Calculated properties

[LDA] ZnSiO₃ ilmenite, (112̄0) slab, 7.1 Å film: IP = 7.31 eV
[SCAN+rVV10] tetragonal Cu₂ZnGeTe₄ in I4̄2m, point defect Co(Zn), 1 in 4 (remark: doubtful: the moment doesn't fit the electron count, so bands are partly filled on this k-mesh): calculated E_LUMO − E_HOMO = 0.000 eV
[HSE12] orthorhombic BaCu₃InS₄ in Ama2, point defect Al(In), 1 in 4: calculated largest Eg near the Fermi energy = 2.637 eV, calculated E_LUMO − E_HOMO = 2.637 eV [experiment: undoped BaCu3InS4 (Ama2): band gap 2.02 eV (UV-vis diffuse reflectance)]
[r2SCAN+D3(BJ)-ATM] monoclinic K₂SrCd₂O₄ in C2/m, (010) slab, 3.7 Å film: surface energy σ = 0.68 J m-2
[r2SCAN] hexagonal RhCo₃ in P6₃/mmc, (0001) slab, 8.1 Å film: magnetic moment = 1.70 μ_B/atom
[r2SCAN] cubic HfTaIr₆ in Fm3̄m: electronic density of states near the Fermi level (within about 0.4 eV) = 0.498 states/eV per atom, Hill shear modulus = 199.9 GPa, polycrystalline Young's modulus (Hill) = 498.5 GPa, mixing energy relative to TaIr₃ and HfIr₃ in the Pm3̄m structure = -12.80 meV per atom, Poisson's ratio (Voigt–Reuss–Hill average) = 0.247, polycrystalline longitudinal sound velocity = 5.346 km s⁻¹
[HISS] monoclinic GaAl₄NAs₄ in Cm, point defect V(N)⁰, 50-atom cell (remark: doubtful): calculated largest Eg near the Fermi energy = 0.700 eV
[r2SCAN] TiAl in Pmma: unit cell dimension a = 5.825 Å, unit cell dimension b = 3.902 Å, length of lattice vector c = 5.718 Å